Compound & Symmetry & Theory & Remark & Result & observed \\
\hline
RbBe2AlF8 & P-3 & r2SCAN0 & - & calculated Eg (direct) 11.01 eV; ρ 2.95 g/cm3; formation energy with respect to competing phases -2 meV atom⁻¹ & - \\
FeNaS2 & #166 & r²SCAN & - & calculated Eg (direct) 0.66 eV & - \\
TlFe2F7 & P21 & r2SCAN+U & - & calculated Eg (direct) 2.65 eV & - \\
InKP & #12 & r2SCAN+rVV10 & - & calculated Eg (direct) 1.26 eV & - \\
TiBaN2 & #64 & HSE06 & - & calculated Eg (direct) 2.25 eV & - \\
vanadium pentoxide (V2O5) & #12 & r2SCAN+rVV10 & - & calculated Eg (direct) 2.55 eV & V2O5 (Pmmn): smallest direct gap = 2.3 eV (powder, diffuse reflectance) \\
Bi2AgKO4 & #2 & HSE06 & - & calculated Eg (direct) 3.19 eV & - \\
BeIBr & Cmc21 & HSE06+D3 & - & calculated Eg (direct) 5.58 eV; ρ 4.36 g/cm3; formation energy with respect to competing phases 0 meV atom⁻¹ & - \\
CaSrBr4 & #13 & HSE06 & - & calculated Eg (direct) 5.84 eV & - \\
Tl3YBr6 & P21/c & HSE06 & - & calculated Eg (direct) 4.20 eV & - \\
NdLiO2 & #115 & HSE06 & 4f levels left out & calculated Eg (direct) 5.41 eV & - \\
HgB2S4 & #82 & HSE06 & - & calculated Eg (direct) 3.11 eV & - \\
CrCsF3 & #15 & r2SCAN+U & - & calculated Eg (direct) 2.88 eV & - \\
Na2ICl3 & #12 & HSE06 & - & calculated Eg (direct) 2.59 eV & - \\
wolframite-type magnesium tungstate & - & HSE06 & - & calculated Eg (direct) 4.94 eV & band gap = 4.06 eV (wolframite, direct, optical absorption) \\
BaTl2SiS4 & #121 & PBE & - & calculated Eg (direct) 1.61 eV & - \\